Simulation summary

Q: What does PET-MAD-S 1.6 (machine-learned potential) give for Mg2In2O5 in P63/mmc (+2% biaxial strain in the (11-20) plane)?
A: The energy difference ΔE with respect to the unstrained lattice is 5.680 meV per atom and the average in-plane stress (tensile positive) is 3.557 GPa.

Q: What does PBEsol give for a 2D slab of InSc3SeTe5?
A: The calculated energy band gap is 0.00 eV.

Task: estimate the PBEsol result for rutile nickelous fluoride in No. 136.
Answer: lowest zone-center optical phonon frequency (negative if imaginary) 65.93 cm-1

Task: estimate the RPBE result for ruthenium iridium nickel silicide (RuIrNiSi6) in No. 44.
Answer: electronic density of states near the Fermi level (within about 0.2 eV) 0.361 states/eV per atom

Task: estimate the LDA result for trigonal tellurium in No. 152 (uniaxially strained by +1.2% along [1-100]).
Answer: lowest zone-center optical phonon frequency (negative if imaginary) 78.93 cm-1

Q: What does LDA give for SiSn in No. 166 (remark: doubtful: it includes the strain energy of another functional's geometry)?
A: The E_form is 0.21 eV atom⁻¹.

Task: estimate the PBEsol result for potassium tungsten sulfide (K3W4S12) in No. 229 (8 GPa).
Answer: mean atomic volume 20.3 Å³ per atom

Task: estimate the PBE result for intermetallic Sn3Bi2 in No. 224 (+4.5% [111] uniaxial strain, lateral dimensions fixed) (remark: doubtful: the k-mesh, or the interpolation on it, may be too coarse).
Answer: electronic density of states near the Fermi level (within about 0.2 eV) 0.391 states/eV per atom

Q: What does CHGNet 0.3.0 (machine-learned potential) give for vanadium tantalum niobium oxide (VTa2NbO8) in No. 65 (remark: without LO-TO splitting)?
A: The highest optical phonon frequency at Γ is 600 cm-1.

Task: estimate the PET-OMat-S (machine-learned potential) result for zirconium hafnium nitride (ZrHfN2) in No. 59.
Answer: lowest zone-center optical phonon frequency (negative if imaginary) 109.6 cm-1

Q: What does PBE give for cadmium zinc sulfide (CdZn3S4) in No. 156?
A: The me* is 0.16 m_e.

Task: estimate the MACE-MPA-0 (machine-learned potential) result for PrAu2Cd in Fm-3m (+2.25% biaxial strain in the (001) plane, other dimensions held) (remark: not the ground state).
Answer: energy difference ΔE with respect to the unstrained lattice 9.954 meV per atom and average in-plane stress (tensile positive) 2.907 GPa

Task: estimate the LDA (VWN) result for Hf2TiO6 in P-3m1.
Answer: me* 1.83 m_e

Task: estimate the PBE result for intermetallic AuPdSn2 in No. 164.
Answer: electronic density of states near the Fermi level (within about 0.2 eV) 0.348 states/eV per atom and average vF 9.544 10⁵ m/s

Task: estimate the SevenNet-l3i5 (machine-learned potential) result for In2NP in No. 156.
Answer: mean atomic volume 20.6 Å³ per atom

Q: What does MACE-MPA-0 (machine-learned potential) give for sodium vanadium niobium oxide (Na2VNbO6) in No. 225?
A: The mean atomic volume is 11.8 Å³ per atom.

As measured, BiTaO4 (Pnna) has a volume of 13.72 Å³/atom (diffraction).
Q: What does PET-MAD-S 1.6 (machine-learned potential) give for bismuth orthotantalate in No. 65?
A: The mean atomic volume is 14.1 Å³ per atom.

Task: estimate the PBEsol result for MnNiSSe in No. 26 (uniaxially strained by -0.5% along [100]).
Answer: mean atomic volume 17.0 Å³ per atom

When LiAlH4 (P21/c) is measured, the volume is 11.47 Å³/atom (diffraction).
Q: What does PBEsol give for β-lithium alanate?
A: The mean atomic volume is 8.4 Å³ per atom.

Task: estimate the r2SCAN+rVV10 result for dolomite (CaMgC2O6) ((0001) biaxial strain, ε = -2.4%).
Answer: energy difference ΔE with respect to the unstrained lattice 8.958 meV per atom and average in-plane stress (tensile positive) -5.562 GPa

Task: estimate the vdW-DF2 result for iron dioxide in No. 227.
Answer: E_form -1.39 eV atom⁻¹

Task: estimate the PBEsol result for a 2D slab of ruthenium nickel fluoride (RuNiF6) (remark: not the ground state; doubtful: the gap is so narrow that the bands may be crossed or inverted).
Answer: calculated energy band gap 0.08 eV

Task: estimate the MACE-MPA-0+D3(BJ) (machine-learned potential) result for intermetallic Na2MgSn in No. 194 (uniaxially strained by -1% along [0001]) (remark: without LO-TO splitting).
Answer: highest optical phonon frequency at Γ 232 cm-1

Task: estimate the SevenNet-l3i5 (machine-learned potential) result for platinum cobalt silicide (PtCoSi) in No. 194.
Answer: E_form -0.47 eV atom⁻¹

Task: estimate the PBEsol result for titanium monoaluminide in No. 65 (remark: doubtful: it relaxed to a cell whose proportions differ from the given one's by over 8%).
Answer: lowest zone-center optical phonon frequency (negative if imaginary) 271.9 cm-1

In experiments on SiO2 (Cm), the volume is 18.43 Å³/atom (298 K, diffraction).
Q: What does non-SCC DFTB (tight binding) give for silicon(IV) oxide in No. 8?
A: The mean atomic volume is 17.5 Å³ per atom.

Q: What does PBEsol give for lead ruthenium phosphide (PbRuP2) in No. 160 (8 GPa)?
A: The mean atomic volume is 20.1 Å³ per atom.

Task: estimate the PBE+D3(BJ) result for magnesium cadmium calcium selenide (Mg2CdCaSe4) in No. 8 ((001) biaxial strain, ε = +2%).
Answer: me* 0.19 m_e

Q: What does LAK give for GeSnO3 in No. 38?
A: The me* is 0.35 m_e.

When PtSb (P63/mmc) is measured, the volume is 20.20 Å³/atom (diffraction).
Q: What does PET-OMAD-S (machine-learned potential) give for NiAs-type PtSb in P63/mmc?
A: The mean atomic volume is 20.6 Å³ per atom.

Q: What does PBEsol give for Mn4InAlB4 in Cmmm (spins alternating (100) planes)?
A: The total magnetic moment per atom is 0.00 Bohr magnetons per atom.

Task: estimate the PET-OMat-S (machine-learned potential) result for SnSi4C5 in R3m.
Answer: G_VRH 151.7 GPa, modulus of elasticity (Hill average) 355.0 GPa, elastic tensor component C11 387.7 GPa, elastic tensor component C12 85.50 GPa, elastic tensor component C13 50.59 GPa and elastic tensor component C33 467.7 GPa